UPtSn in F-43m / DFT-r2SCAN / calculated band gap: 0.00 eV
RbHgNbF6 in F-43m, no. 216 / DD-r2SCANH with spin-orbit coupling / calculated band gap: 5.84 eV
monoclinic NaSbS2 in C2/c / DD-RSH-CAM with spin-orbit coupling / calculated band gap: 1.68 eV; vs measured: optical gap 1.73 eV (at room temperature, by diffuse reflectance, on a powder)
AgBS2 in P-4m2, no. 115 / HSEsol / calculated band gap: 2.04 eV
LiBeAsO3 in P-1, no. 2 / DFT-HSE06 / calculated band gap: 5.10 eV
NaMgI3 in C2/c, no. 15 / DFT-HSE06 / calculated band gap: 4.25 eV
CsGeCl3 in Cmc21, no. 36 / DD-r2SCANH with spin-orbit coupling / calculated band gap: 6.36 eV
KIF6 in Fm-3m, no. 225 / PBE0 / calculated band gap: 6.28 eV
K2PtCl6-type Cs2TcCl6 / r2SCAN+rVV10 / calculated band gap: 2.06 eV
LiBaAs in P63/mmc, no. 194 / DFT-HSE06 / calculated band gap: 1.54 eV
Ne2MoS2 in P-3m1, no. 164 / GW (G₀W₀@r2SCAN) / calculated band gap: 1.76 eV
BaHfTe3 in P63/mmc, no. 194 / HSEsol / calculated band gap: 0.00 eV
KRh2ZnP in P4/nmm, no. 129 / DFT-r2SCAN / calculated band gap: 0.00 eV
Li2CrMoS4 in P2/c, no. 13 / DFT-HSE06 / calculated band gap: 1.98 eV
zircon-type ZrSiO4 / DFT-r2SCAN / calculated band gap: 5.24 eV; vs measured: band gap 6.5 eV (body-centred tetragonal, approximate experimental value)
LiCeBi2 in P4/nmm, no. 129 / DFT-HSE06 / calculated band gap: 0.00 eV
ordered Cs0.5Li0.5Cl in P3221, no. 154 / r2SCAN+rVV10 / calculated band gap: 5.71 eV
Cd2PtO4 in Pbam, no. 55 / an optimally tuned hybrid with spin-orbit coupling / calculated band gap: 2.06 eV
defect chalcopyrite CdGa2S4 in I-4, no. 82 / DD-r2SCANH with spin-orbit coupling / calculated band gap: 3.97 eV; vs measured: band gap 3.44 eV
Ba2PbSnO6 in Fm-3m, no. 225 / DFT-HSE06 / calculated band gap: 0.88 eV
K2As3 in Fmmm, no. 69 / DFT-HSE06 / calculated band gap: 0.89 eV
K2NiIO6 in P1, no. 1 / r2SCAN+U / calculated band gap: 0.66 eV
CdV2O5Cl2 in P21/m / r2SCAN+rVV10 / calculated band gap: 0.90 eV
La4RhCl5 in Immm / DFT-HSE06 / calculated band gap: 0.00 eV
Sr2RuSi3 in Fmmm, no. 69 / DFT-PBE / calculated band gap: 0.00 eV
PtSnS in R3 / r2SCAN+rVV10 / calculated band gap: 0.96 eV
β-LiGaO2 / evGW0 / calculated band gap: 6.21 eV; vs measured: band gap 5.6 eV (orthorhombic)
FeMoO3 in Pnma / r2SCAN+U / calculated band gap: 0.75 eV
LaZn13 in Fm-3c, no. 226 / r2SCAN+rVV10 / calculated band gap: 0.00 eV
NiRuSb6 in C2/m, no. 12 / DFT-HSE06 / calculated band gap: 0.00 eV
Pb3(IO3)2F4 in C2/m, no. 12 / DFT-HSE06 / calculated band gap: 4.70 eV
Sr2PbTiO6 in I4/m, no. 87 / r2SCANh / calculated band gap: 3.12 eV